Simulation summary

With DFT-HSE06, we obtain for MgTa2O6 in P312 a computed least direct gap of 4.97 eV, a computed band gap with spin-orbit coupling of 4.94 eV, a density of 7.67 g/cm³ and an energy above competing phases of 51 meV/atom. Experiment gives MgTa2O6 (P42/mnm) a band gap of 4.28 eV (absorption edge in optical transmission) and an optical gap of 4.28 eV (at an unstated temperature, from the absorption edge in transmission, on a single crystal).

With DFT-r2SCAN, we obtain for Zr4TiCN4 in I4/m a volume of 11.8 Å³ per atom.

With DFT-r2SCAN, we obtain for the (10-12) surface of Rh5Ge3 in P63/mcm a surface energy of 1.24 J/m².

With DFT-r2SCAN, we obtain for the (001) surface of PrIrSi in P4/nmm a surface energy of 0.50 J/m².